Calculated properties

Task: estimate the HSE06 result for ordered Ge0.5Si0.5O2 (space group C2221).
Answer: computed band gap 6.43 eV

Task: estimate the HSE06 result for the gallium titanium oxide Ga2Ti2O7 (space group P21/c).
Answer: magnetic moment 0.00 μB per atom

Task: estimate the r²SCAN+U result for the cobalt manganese oxide CoMnO2 (space group I-42d).
Answer: shear modulus 31 GPa and Young's modulus 86 GPa

Q: What does r²SCAN give for the copper chromium titanium sulfide CuCrTi2S6 (space group Cm)?
A: The magnetic moment is 0.00 μB per atom.

Task: estimate the r²SCAN+rVV10 result for scandium(III) telluride (space group P21/m).
Answer: bulk modulus 36 GPa

Q: What does r²SCAN give for tantalum pentoxide(116) (space group I-4m2)?
A: The surface energy is 1.33 J/m².

Q: What does r²SCAN give for CsRuIrGeAs(001) (space group Imm2) (slab: large)?
A: The adsorption energy of H by r2SCAN is -0.36 eV, the adsorption energy of CO by r2SCAN is -1.28 eV and the adsorption energy of H less that of CO by r2SCAN is 0.92 eV.

Task: estimate the r²SCAN result for CsScAu2Sb2 (space group P63/mmc).
Answer: shear modulus 13 GPa and Young's modulus 37 GPa

When GeSe (Pnma) is measured, the smallest direct gap is 1.15 eV (single crystal, room-temperature absorption).
Task: estimate the HSE06 result for germanium selenide (space group R-3m).
Answer: computed least direct gap 0.48 eV

Q: What does r²SCAN+U+rVV10 give for the molybdenum technetium oxide Mo2Tc2O13 (space group Cmc21)?
A: The formation energy is -1.61 eV per atom.

Q: What does HSE06 give for bismuth orthoborate (space group P212121)?
A: The computed least direct gap is 4.89 eV and the computed band gap with spin-orbit coupling is 4.22 eV.

Task: estimate the r²SCAN result for intermetallic Y23Ir20 (space group P-3m1).
Answer: shear modulus 48 GPa and Young's modulus 125 GPa

Q: What does r²SCAN+rVV10 give for the (101) surface of lanthanum silver antimonide LaAgSb2 (space group P4/nmm)?
A: The surface energy is 1.01 J/m².

Task: estimate the r²SCAN result for Zr2GeSeS4 (space group R3m).
Answer: density 3.87 g/cm³, energy above competing phases 16 meV/atom and cohesive energy 5.08 eV/atom

Task: estimate the r²SCAN+rVV10 result for the (10-16) surface of platinum hafnium sulfide PtHfS4 (space group P-3m1).
Answer: surface energy 0.67 J/m²

Q: What does r²SCAN give for HfTa2Au (space group P4/nmm)?
A: The density is 16.39 g/cm³, the energy above competing phases is 54 meV/atom, the cohesive energy is 6.67 eV/atom and the states at Fermi level is 0.94 per eV per atom.

Task: estimate the r²SCAN result for the (20-1) surface of lutetium zirconium cobalt silicide LuZrCo2Si2 (space group P21/m).
Answer: work function 3.73 eV

Q: What does r²SCAN give for Ba2Pb2ZnO7 (space group P-421m)?
A: The formation energy is -1.74 eV per atom.

Q: What does r²SCAN+rVV10 give for Zn3BeTe4 (space group R3m)?
A: The formation energy is -0.49 eV per atom.

Q: What does r²SCAN give for the (001) surface of BaYPt2 (space group Pmmn)?
A: The work function is 1.68 eV.

Task: estimate the r²SCAN result for the strontium zinc oxide Sr2ZnO3 (space group Immm).
Answer: density 5.35 g/cm³, energy above competing phases 90 meV/atom and cohesive energy 4.70 eV/atom

Q: What does r²SCAN+U give for HfVO3 (space group R-3)?
A: The energy above competing phases is 61 meV/atom.

Q: What does r²SCAN+rVV10 give for Ba2Th2SbAs3(01-12) (space group R-3m)?
A: The surface energy is 0.65 J/m².

Task: estimate the r²SCAN+rVV10 result for Ba2BeIn2Se6 (space group Cc).
Answer: density 4.98 g/cm³, energy above competing phases 120 meV/atom and cohesive energy 4.00 eV/atom

Task: estimate the r²SCAN result for intermetallic La2Pd (space group Pnma).
Answer: bulk modulus 44 GPa

Task: estimate the r²SCAN result for the sodium tantalum oxide NaTaO2 (space group P63/mmc).
Answer: volume 10.8 Å³ per atom

Task: estimate the r²SCAN+rVV10 result for orthorhombic silicon disulfide (space group Ibam) (remark: no self-trapped carrier was found).
Answer: hole self-trapping energy 0.00 eV

Q: What does r²SCAN give for Cs8Mg32Sb3As21 (space group P4mm)?
A: The magnetic moment is 0.00 μB per atom.

As measured, Mg2GeSe4 (orthorhombic, Pnma) has a band gap of 2.02 eV (single crystal).
Task: estimate the HSE06 result for Mg2GeSe4 (space group I-4).
Answer: computed least direct gap 2.61 eV and computed band gap with spin-orbit coupling 2.48 eV

Measurements on ZnIn2S4 (hexagonal, P63mc) find a band gap of 2.5 eV (powder, 300 K, UV-Vis diffuse reflectance).
Q: What does HSE06 give for zinc indium sulfide (space group I-4)?
A: The computed least direct gap is 2.66 eV.

Q: What does HSE06, as a correction to r²SCAN+rVV10 give for AlPSeS3(110) (space group P-4)?
A: The ionisation energy by HSE06 at the most stable face is 7.26 eV and the electron affinity by HSE06 is 4.51 eV.

Task: estimate the r²SCAN+rVV10 result for the cesium scandium telluride Cs3ScTe3 (space group C2/m).
Answer: formation energy -1.40 eV per atom